crystal, space group, system, functional, remark, result, measured
Ti5Ta, P-62m, -, EAM (force field), -, cell volume per atom 17.8 Å³/atom, -
SnGeSi4, I-4m2, "(001) biaxial strain, ε = -0.75%", MS2, -, computed band-gap energy 0.64 eV, -
Ga3Al2As3P2, Cm, +0.75% shear strain between [001] and [010], r²SCAN, without LO-TO splitting, maximum zone-center phonon frequency (no LO-TO splitting) 432 1/cm, -
15R-ZnS, R3m, +0.8% biaxial strain in the (0001) plane, Stillinger-Weber (force field), -, cell volume per atom 19.9 Å³/atom, "unstrained ZnS (15-layer polytype, R3m): volume = 19.85 Å³/atom (diffraction)"
CuIn2BiSe2, I-4m2, -, PBEsol, without LO-TO splitting, maximum zone-center phonon frequency (no LO-TO splitting) 192 1/cm, -
Sn3Te, P4/mmm, -, PBEsol, -, cell volume per atom 29.1 Å³/atom, -
YInGe2O7, C2, "(001) biaxial strain, ε = +2%", r²SCAN, without LO-TO splitting, maximum zone-center phonon frequency (no LO-TO splitting) 896 1/cm, -
Fe5Ga, Cmmm, "(001) plane strained biaxially by +1.6%, remaining dimensions unchanged", PBEsol, -, frequency of the lowest Γ-point optical mode (negative values denote imaginary frequencies) 88.48 1/cm, -
NbCu2Al3, P4/mmm, -, HSE06, -, computed band-gap energy 0.00 eV, -
HfZrO4, C2/m, fixed HfTiO4 cell, HSE06+BSE, -, EB of the lowest-lying direct exciton 0.558 eV; n(589 nm) with excitonic effects 2.085, -
Cs2Pb2O3, R-3m, -, PBEsol, -, electron effective mass 0.31 m_e, -
In6BiPt3, Cm, -, PBEsol, doubtful: the cell and its end members may not have kept one structure, mixing enthalpy with respect to P-3m1 In3Bi2 and P-3m1 In3Pt2 91.58 meV per atom, -